Computed values

| Compound | Symmetry | System | Theory | Remark | Result | experiment |
|---|---|---|---|---|---|---|
| In2Ga2P3As | R3m | neutral P-on-As antisite, 32-atom cell, from the pure elements | r²SCAN+D4 | doubtful: it includes the strain energy of another functional's geometry | E_f -0.15 eV | - |
| magnesium telluride | - | thin film exposing the (10-10) face, about 12 Å thick, with Se for the outermost Te | PBE+D3+SOC | - | IP 5.66 eV | - |
| cubic copper diselenide | - | Ni-on-Cu substitution, 1 in 8 | DFT-r2SCAN | doubtful: it includes the strain energy of another functional's geometry | substitution energy E_sub -0.51 eV | - |
| VSn2MoO8 | Imm2 | - | DFT-PBEsol | - | electronic density of states near the Fermi level (within about 0.4 eV) 0.311 states/eV per atom; spin polarization around the Fermi energy 80.79 %; highest spin magnetic moment among all atomic sites 1.481 μB; energy of mixing ΔE_mix (reference states: V3MoO8 and Sn3MoO8, both in space group Immm) 22.78 meV/atom | - |
| SbTe | P-3m1 | (10-10) surface, 12.4 Å film | DFT-PBEsol | - | E_vac − E_F 4.13 eV | - |
| Ru4Cu3Ag | R-3m | - | DFT-PBEsol | - | volumetric mass density 11.07 g cm⁻³; average nearest-neighbor distance ⟨d_NN⟩ 2.631 Å; a 5.262 Å; c 13.19 Å; mean bond length at the Cu site for 12-fold coordination 2.651 Å; mean bond length at the Ag site for 12-fold coordination 2.651 Å | - |
| WMoSe4 | P-3m1 | Nb-on-W substitution, 1 in 6 | rev-vdW-DF2 | - | calculated max. energy gap near E_F 0.550 eV; calculated electronic gap between occupied and empty levels 0.000 eV | Mo0.5W0.5Se2 (monolayer, P63/mmc): optical gap 1.63 eV (monolayer, 12 K, photoluminescence) |
| Ti4Nb2C3N3 | Pm | - | r²SCAN+SOC | - | electronic density of states near the Fermi level (within about 0.4 eV) 0.315 states/eV per atom | - |
| 4H-carborundum | - | (10-10) surface, 10.7 Å film, hydrogen-capped | DFT-HSE06 | - | electron affinity 2.06 eV | - |
| KNaTaNbO6 | F-43m | Mo substituting for Nb, 1 in 4 | DFT-PBE | doubtful: it includes the strain energy of another functional's geometry | substitution energy E_sub 2.79 eV | - |
| Al3In | Pm-3m | - | DFT-PBEsol | - | electronic density of states near the Fermi level (within about 0.4 eV) 0.442 states/eV per atom; alloy formation energy referenced to the Fm-3m phases of aluminum and indium 135.0 meV/atom | - |
| In7PAs6 | R3 | neutral As vacancy (site 2 of 2), 28-atom cell, from the pure elements | PET-OMat-S (machine-learned potential) | - | E_f 2.17 eV | - |
| WMoN2 | P63/mmc | - | optB88-vdW | - | electronic density of states near the Fermi level (within about 0.4 eV) 0.399 states/eV per atom | - |
| AuIn2Ag2 | Fmm2 | - | DFT-PBE | - | electronic density of states near the Fermi level (within about 0.4 eV) 0.280 states/eV per atom | - |
| HfNbTi2O8 | P422 | - | DFT-r2SCAN | - | highest spin magnetic moment among all atomic sites 0.831 μB | - |
| MgInAl2Si2 | Pmn2_1 | (100) surface, 4.0 Å film | DFT (LDA) | - | surface formation energy 0.85 J m⁻² | - |
| alpha-Sn | Fd-3m | (110) surface, 11.7 Å film, hydrogen-capped | rVV10 | doubtful: it includes the strain energy of another functional's geometry | surface energy γ relative to the bulk crystal and gas-phase H2 0.654 J m⁻² | - |
| CaAl2SnO6 | R-3 | - | MS2 | - | calculated bandgap energy 4.46 eV | - |
| Cu2TlTe2 | I4/mmm | Mn substituting for Cu, 1 in 10 | DFT-PBEsol | - | electronic density of states near the Fermi level (within about 0.4 eV) 0.352 states/eV per atom; spin polarization around the Fermi energy 4.41 %; total spin magnetic moment of the cell 3.511 μB; highest spin magnetic moment among all atomic sites 3.454 μB | - |
| RhCuAl4 | I422 | (100) surface, 12.0 Å film | DFT-PBEsol | - | E_vac − E_F 4.32 eV | - |
| Bi2InSbTe3Se3 | Cm | two-dimensional structure, 2 layers | r²SCAN+rVV10 | doubtful | IP 5.35 eV | - |
| zinc-blende indium monophosphide | - | (110) surface, 8.4 Å film | HSE06@PBE | - | IP 5.63 eV | ionisation energy 5.69 eV ((110) face, photoelectric threshold) |
| Mg2SnS3 | Immm | (010) surface, 13.7 Å film | DFT-PBEsol | - | electron affinity 3.31 eV | - |
| InAlAsP | P3m1 | (11-20) surface, 6.2 Å film | HSE06@PBE | - | IP 5.89 eV | - |
| Pt2Al3 | P-3m1 | neutral Al vacancy (11-fold site), 30-atom cell | DFT-PBEsol | - | average outward displacement of the defect's nearest neighbors -0.044 Å; maximum atomic displacement in the host lattice 0.167 Å | - |
| Au3CuSn4 | C2/m | (100) surface, 16.1 Å film | DFT-PBEsol | - | surface formation energy 1.02 J m⁻² | - |
| TaNbMo2Al12 | Pmmm | - | DFT-r2SCAN | - | electronic density of states near the Fermi level (within about 0.4 eV) 0.371 states/eV per atom | - |
| 6H-cadmium diiodide | P3m1 | two-dimensional structure, 2 layers | DFT (LDA) | - | calculated bandgap energy 2.17 eV | bulk CdI2 (phase not stated): band gap 3.1 eV (bulk) |
| Sc3InN4 | Pm-3m | - | DFT-r2SCAN | - | Debye temperature from elastic constants 748.7 K | - |
| orthorhombic Ca2Si | Pnma | neutral Ca vacancy (3-fold site), 24-atom cell | DFT (LDA) | doubtful: the moment doesn't fit the electron count, so bands are partly filled on this k-mesh | total spin magnetic moment of the cell 0.926 μB; highest spin magnetic moment among all atomic sites 0.194 μB | - |
| InGa2P3 | P6_3mc | (10-10) surface, 3.4 Å film | HSE06@PBE | - | calculated bandgap energy 2.77 eV | - |
| Mg2CdO3 | P-3m1 | (10-10) surface, 8.1 Å film | DFT-r2SCAN | - | E_vac − E_F 3.67 eV | - |